Simulation summary

Q: What does DFT (PBEsol) give for InCu2Au2Sb in I4mm?
A: The average volume per atom is 18 Å^3/atom.

Q: What does PET-OMat-S (machine-learned potential) give for Zn2As2O7 in C2/m (+1% biaxial strain parallel to (010))?
A: The average volume per atom is 13 Å^3/atom.
When unstrained Zn2As2O7 (C2/c) is measured, the volume is 12.13 Å³/atom (240 K, diffraction).

Q: What does DFT (PBEsol) give for Zn4LaCe in Imm2 (+1.5% biaxial strain parallel to (001))?
A: The longest La–neighbour distance in the first coordination sphere is 3.782 angstrom and the perpendicular strain ε⊥ along the (001) normal is -2.262 %.

Q: What does SevenNet-l3i5+D3(BJ) (machine-learned potential) give for SbSc3O6 in R3?
A: The B0 is 121 GPa.

Task: estimate the SCAN result for VHgPb3P4 in P-43m (at 2 gigapascals) (remark: doubtful).
Answer: electronic DOS in a window of about ±0.2 eV centered on the Fermi energy 0.437 states/eV per atom

Q: What does r2SCAN meta-GGA give for FeW3 in R-3m?
A: The total magnetic moment per atom is 0.7 μ_B/atom.

Task: estimate the GW (G0W0@PBE) result for 3R-MoSSe (+3% uniaxial strain parallel to [11-20]).
Answer: computed bandgap energy 1.0 eV
In the lab, MoSSe (P3m1) shows an optical gap of 1.68 eV (film, 1 layer, photoluminescence).

Q: What does r2SCAN+rVV10 give for NbLaBa2O6 in C2/m?
A: The heat of formation is -3.4 eV atom⁻¹.

Q: What does PET-OMat-S (machine-learned potential) give for Sn2TaS6 in P-3m1 (remark: doubtful: it includes the strain energy of another functional's geometry)?
A: The heat of formation is -0.5 eV atom⁻¹.

Task: estimate the PET-OMat-S (machine-learned potential) result for ordered ZnS0.5Se0.5 in P3m1 (+3% biaxial strain parallel to (11-20)).
Answer: E_strain 13.88 meV atom⁻¹ and half-trace of the in-plane stress tensor (compression negative) 3.325 GPa

Task: estimate the DFT (PBEsol) result for NiPdGe2 in Pmc2_1.
Answer: average volume per atom 14 Å^3/atom

Task: estimate the PET-OMAD-S (machine-learned potential) result for K3NbO8 in I-42m (+1% biaxial strain in the (110) plane).
Answer: average volume per atom 15 Å^3/atom